DFT results

Calculations on Y2Pd2O7 (space group Fd-3m) with DFT (r2SCAN) yield a formation energy of -2.15 eV/atom.
Calculations on orthorhombic Li2Si2O5 (lithium disilicate) (space group Pbcn, orthorhombic) with DFT (r2SCAN) yield a formation energy of -2.83 eV/atom. In the lab, Li2Si2O5 (Ccc2) shows a formation enthalpy of -2560 kJ/mol (powder, 298.15 K, hydrofluoric acid solution calorimetry).
Calculations on monoclinic Li2Cu2TeO6 (space group C2/m, monoclinic) with DFT (r2SCAN) yield a formation energy of -1.33 eV/atom.
With DFT (r2SCAN), we obtain for monoclinic PdV2O6 (space group C2/c, monoclinic) a formation energy of -2.04 eV/atom.
With DFT (r2SCAN), we obtain for tetragonal SrNi2P2 (space group I4/mmm, tetragonal) a formation energy of -0.87 eV/atom.
With r²SCAN+rVV10, we obtain for tetragonal LaSbTe (space group P4/nmm, tetragonal) a formation energy of -1.49 eV/atom.
With r²SCAN+rVV10, we obtain for Ba2FeSbS5 (space group Pnma) a formation energy of -1.43 eV/atom.
Calculations on triclinic CuMgP2O7 (space group P-1, triclinic) with DFT (r2SCAN) yield a formation energy of -2.30 eV/atom.
With DFT (r2SCAN), we obtain for hexagonal Na6WP4 (space group P63mc, hexagonal) a formation energy of -0.55 eV/atom.
Calculations on tetragonal Zn2OSe (space group I-42d, tetragonal) with DFT (r2SCAN) yield a formation energy of -1.14 eV/atom.
Calculations on tetragonal MgAu2O4 (space group I41/a, tetragonal) with DFT (r2SCAN) yield a formation energy of -0.97 eV/atom.
Calculations on rhombohedral CdIn4As4Se (space group R3m, rhombohedral) with r²SCAN+rVV10 yield a formation energy of -0.42 eV/atom.
With DFT (r2SCAN), we obtain for tetragonal MgBeS2 (space group I-42d, tetragonal) a formation energy of -1.39 eV/atom.
With DFT (r2SCAN), we obtain for hexagonal Nb5N6 (space group P63/mcm, hexagonal) a formation energy of -1.28 eV/atom.
With DFT (r2SCAN), we obtain for CdRh2O4 (space group Fd-3m) a formation energy of -1.05 eV/atom.
Calculations on MoO3 (space group Pc) with DFT (r2SCAN) yield a formation energy of -2.05 eV/atom. As measured, MoO3 (orthorhombic, Pnma) has a formation enthalpy of -745 kJ/mol (298 K).